tetragonal GaSnBi (I4mm) | PBEsol | minimum optical phonon frequency ω_min at the Γ point (imaginary modes negative) 35.23 cm⁻¹
tetragonal silver aluminum ditelluride (I4̄2d), Hf_{Al}, 1 in 10 | MVS | calculated largest eigenvalue gap in the neighborhood of the Fermi level 1.389 eV | calculated energy gap between occupied and unoccupied states 0.832 eV [measured: undoped AgAlTe2 (I-42d): band gap = 2.27 eV (300 K, room-temperature measurement quoted from Tell et al.)]
hexagonal Na₃Ba₃PBi₂ (P6̄2m), (101̄0) surface, 14.5 Å film | PBEsol | surface energy γ 0.60 J m⁻²
Cd2ZnSe3 (Imm2), Ga substituting for Cd, 1 in 10 | r2SCAN | substitutional energy 1.22 eV
monoclinic palladium(II) selenite (C2/m), 2D sheet, 2 layers | r2SCAN+rVV10 | valence band maximum below the vacuum level 4.99 eV
monoclinic Sc₈AlInSe₂S₄ (C2/m) | PBEsol | bulk modulus 89 GPa
V4SiSe8 (F-43m) | PBEsol | lattice constant a 9.965 Å | volumetric mass density 5.797 g/cm³ | mean distance to the closest neighbouring atom 2.371 Å | shortest interatomic contact 2.341 Å
trigonal Nb₂CN (P3m1), (112̄0) surface, 6.2 Å film | r2SCAN+SOC | near-Fermi-level density of states (DOS, window half-width ≈ 0.2 eV) 0.492 states/eV per atom
TiTaMo4 (Cmmm), (100) surface, 6.7 Å film | r2SCAN+SOC | vacuum work function 4.62 eV
tetragonal CsFeF₄ (P4/nmm), Ba_{Cs} (site 2 of 2), 1 in 4 | GAM (remark: not the ground state; doubtful: the cell's symmetry or starting geometry may have kept it from a lower structure) | substitutional energy -3.24 eV
monoclinic LiGa₂₃Ge₃ (C2) | BEEF-vdW | near-Fermi-level density of states (DOS, window half-width ≈ 0.4 eV) 0.395 states/eV per atom
monoclinic Ag₂SiS₃ (P2₁/c), Pt_{Ag} (4-fold site), 12.5% Pt | HSE06 | calculated largest eigenvalue gap in the neighborhood of the Fermi level 1.282 eV | calculated energy gap between occupied and unoccupied states 1.282 eV | total magnetization of the cell 1 Bohr magnetons | highest spin moment of any atom 0.454 Bohr magnetons
La3RhNi2Sn3 (P-62m), (10-10) surface, 6.4 Å film | HISS | vacuum work function 2.60 eV
wurtz-stannite Cu₂CdSiSe₄ | r2SCAN+D3(BJ) | calculated largest eigenvalue gap in the neighborhood of the Fermi level 0.780 eV | calculated energy gap between occupied and unoccupied states 0.780 eV
MgScRh4 (F-43m), neutral Mg vacancy, 24-atom cell | v2-sregTM | near-Fermi-level density of states (DOS, window half-width ≈ 0.4 eV) 0.896 states/eV per atom
Zr5N5O2 (C2/m), neutral O vacancy, 36-atom cell, from the pure elements | BLYP (remark: doubtful: it includes the strain energy of another functional's geometry) | formation energy 6.01 eV